Simulation summary

* C3H5F5NNb in Pna21: rVV10 (remark: without LO-TO splitting) ω_max(Γ) 3081 cm⁻¹
* monoclinic vanadium tetraphosphide (VP4) in No. 15, +1.5% biaxial strain in the (100) plane, other dimensions held: LDA theoretical VBM–CBM gap 0.00 eV
* C10H8N2 in P21/c, +2% uniaxial strain along [001]: HSE06+D3 cell parameter a 3.927 Å, length of lattice vector b 9.169 Å, lattice parameter c 11.73 Å, ρ 1.228 g/cm³, avg. NN distance rNN 1.163 Å, min. N–1NN distance 1.169 Å; vs measured: C10H8N2 (P21/c): a = 3.975, b = 9.263, c = 11.591 Å (100 K, diffraction, on the paper's own axes)
* trigonal BaIrGeO6 in No. 149: PBEsol (remark: doubtful) mean atomic volume 14.5 A^3/atom
* KHg4Bi3 in P4/mmm, -4.5% biaxial strain in the (001) plane: PET-OMat-S (machine-learned potential) mean atomic volume 33.7 A^3/atom
* AsF3 in Ama2: G0W0+BSE extinction coefficient at 193 nm 0.000
* cubic IrRu7 in No. 225: PBEsol mean atomic volume 13.4 A^3/atom
* BaRu2SbP in I4mm, on the lattice of BaRu2AsP: PET-OMAD-S (machine-learned potential) bulk modulus B 103 GPa